Calculated properties

Calculations on ScNbO4 (C2/c) with HSEsol yield a theoretical band gap of 4.9 eV. In the lab, ScNbO4 (monoclinic wolframite-type, P2/c) shows a band gap of 4.8 eV (powder, UV-vis diffuse reflectance).
Calculations on hexagonal Mg2NiSi(11-20) surface (P63/mmc, No. 194) (4.1-Å-thick slab) with LDA yield a theoretical band gap of 0.0 eV.
With HSE06, we obtain for tetragonal GaAl4As4Sb(100) surface (I-4m2, No. 119) (8.2-Å-thick slab) a theoretical band gap of 1.4 eV.
Calculations on CaBSi (P-6m2) with WC yield a theoretical band gap of 0.0 eV.
Calculations on hexagonal Mg6RhBi2(10-10) surface (P-62m, No. 189) (14.0-Å-thick slab) with HSE03 yield a theoretical band gap of 0.0 eV.
With PBEsol+DMFT, we obtain for monoclinic GdRuO4(001) surface (P21/c, No. 14) (7.2-Å-thick slab) (remark: not the ground state; 4f levels left out) a theoretical band gap of 0.0 eV.
With HSE06, we obtain for a (100) surface slab of ordered W0.5Mo0.5 (~8 Å thick, outermost Mo replaced by Nb) a theoretical band gap of 0.0 eV.
With HSE06, we obtain for monoclinic Nb5V(100) surface (C2/m, No. 12) (9.7-Å-thick slab) a theoretical band gap of 0.0 eV.
With PBEsol, we obtain for orthorhombic CaRhZn(010) surface (Pnma, No. 62) (13.1-Å-thick slab) a theoretical band gap of 0.0 eV.
With LDA, we obtain for hexagonal IrPd5(11-20) surface (P-6m2, No. 187) (8.2-Å-thick slab) a theoretical band gap of 0.0 eV.
Calculations on tetragonal In2GeS(110) surface (I-42d, No. 122) (8.5-Å-thick slab) with sX-LDA yield a theoretical band gap of 1.1 eV.
With HISS, we obtain for a (0001) surface slab of V2Ru (slab thickness ca. 13 Å, Miller indices {111} in the underlying cubic lattice, Nb substitution at the outermost V positions) a theoretical band gap of 0.0 eV.